DFT results

At the MACE-MPA-0 (machine-learned potential) level, InGa2BSb4 (Pm) (biaxial ε_∥ = +1%, (001) plane) shows a volume of 28.7 A^3/atom. At the DFT-LDA level, Ba2CuAgO8 (P1) shows a volume of 14.1 A^3/atom. At the r2SCAN meta-GGA level, TiMoN (P4/nmm) shows a volume of 11.8 A^3/atom. According to r²SCAN+D3(BJ), AgCu2AsTe4 (I-42m) (biaxial ε_∥ = -1.6%, (001) plane) has a volume of 27.2 A^3/atom. At the r2SCAN meta-GGA level, In5Ga2P5As2 (R3m) (at 1 GPa) shows a volume of 24.6 A^3/atom. At the PET-OMAD-S (machine-learned potential) level, CdHg2Zn2S5 (Imm2) shows a volume of 22.6 A^3/atom. At the r²SCAN+D3(BJ) level, MgAu2F8 (C2/m) shows a volume of 13.6 A^3/atom. In experiments on MgAu2F8 (P21/c), the volume is 14.02 Å³/atom (diffraction). At the GGA-PBEsol level, Mg2HgZnS4 (R3m) shows a volume of 22.4 A^3/atom. According to r2SCAN meta-GGA, Mg6In2C (P4/mmm) has a volume of 19.8 A^3/atom. At the GGA-PBEsol level, In6P4SbAs (Cm) shows a volume of 27.3 A^3/atom. According to SevenNet-0+D3(BJ) (machine-learned potential), La2YCu3O6 (C2/m) has a volume of 17.1 A^3/atom. According to PET-OMAD-S (machine-learned potential), Ag7Pt (Fm-3m) has a volume of 16.3 A^3/atom. At the LC-ωPBE level, YScGa2N4 (P4mm) shows a volume of 11.3 A^3/atom. At the HSE06 hybrid DFT level, MgCN2 (R-3m) shows a volume of 10.9 A^3/atom. At the SOGGA level, BaFe2C2 (I4/mmm) (biaxial ε_∥ = -3%, (001) plane) shows a volume of 12.9 A^3/atom. At the EAM (force field) level, Mo2PtNi (Pmm2) shows a volume of 14.8 A^3/atom. According to rev-vdW-DF2, Zr2AgCd (P4/mmm) has a volume of 20.3 A^3/atom. At the MACE-MPA-0 (machine-learned potential) level, Ge5SSe3Te (R3m) (at p = 3 GPa) (remark: doubtful: this method may have relaxed the cell to another structure than the given one) shows a volume of 22.0 A^3/atom. At the r²SCAN+rVV10 level, AgCuPS4 (I-4) (biaxial ε_∥ = -3%, (001) plane) shows a volume of 20.9 A^3/atom. According to r²SCAN+rVV10, LaCu2Al3 (P6/mmm) has a volume of 17.5 A^3/atom. According to PET-OMAD-S+D3(BJ) (machine-learned potential), AsPO2F6 (P-1) (at p = 8 GPa) has a volume of 10.5 A^3/atom. At the r2SCAN meta-GGA level, Mg2V3O8 (P6_3mc) (remark: doubtful: the cells may differ in a second way, such as a distortion that only some of them made, so their differences needn't come from the stated change) shows a volume of 10.3 A^3/atom. According to r2SCAN meta-GGA, Hg2Mg4SeTe5 (P3m1) (+1.6% strain applied along the [11-20] axis) has a volume of 33.4 A^3/atom. According to PET-MAD-S 1.6 (machine-learned potential), Sr2Ag2AsPO8 (Amm2) (+2% strain applied along the [010] axis) has a volume of 14.8 A^3/atom.